Calculated properties

| compound | symmetry | case | method | remark | result | lab value |
|---|---|---|---|---|---|---|
| (0001) KMo3Te3 surface | P63/m, #176 | film thickness 11.4 Å | GGA-PBE | - | work function 4.18 eV | - |
| ilmenite-type MgSnO3 | R-3 | (0001) surface, 19.0 Å film | GGA-PBE | - | ionization potential 6.12 eV | - |
| beta-SbO2 | - | - | PBEsol+D3(BJ) | - | theoretical smallest direct gap 2.026 eV | SbO2 (Pna21): band gap 3.26 eV (powder, UV-vis absorption at room temperature) |
| (010) InAl2AsSb2 surface | Cm, #8 | film thickness 4.4 Å | HSE06+D3(BJ) | - | ionization potential 5.60 eV | - |
| (110) Sr2HfSiO6 surface | Fm-3m, #225 | film thickness 8.2 Å | r2SCAN+D3(BJ) | - | ionization potential 5.32 eV | - |
| C14 HfAl2 | P63/mmc | Sc substituting for Hf, 1 in 12 | GGA-PBE | doubtful: it includes the strain energy of another functional's geometry | substitution energy 0.06 eV | - |
| (100) NiZrP2 surface | P4/nmm, #129 | film thickness 3.6 Å | AM05 | - | work function 4.24 eV | - |
| PbBi2Te4 | - | atomically thin sheet | PW91 | - | electron affinity 4.45 eV | - |
| 4H-Cu | P63/mmc, #194 | substitutional Zn impurity (site 1 of 2), doped with 6.25% zinc | GGA-PBE | - | lattice constant a 2.577 Å; lattice constant c 8.427 Å; mean distance from the doped site to its 12 nearest neighbours 2.586 Å; change in volume per atom 0.995 % | - |
| K2PdBrCl3 | Amm2, #38 | - | LDA | - | theoretical band gap 1.27 eV | - |
| GaAl2Sb2As | Imm2 | (100) surface, 4.3 Å film | GGA-PBE | - | theoretical band gap 1.51 eV | - |
| (101) ThCr2Si2-type LaCo2P2 surface | - | film thickness 3.5 Å | GGA-PBE | - | work function 4.16 eV | - |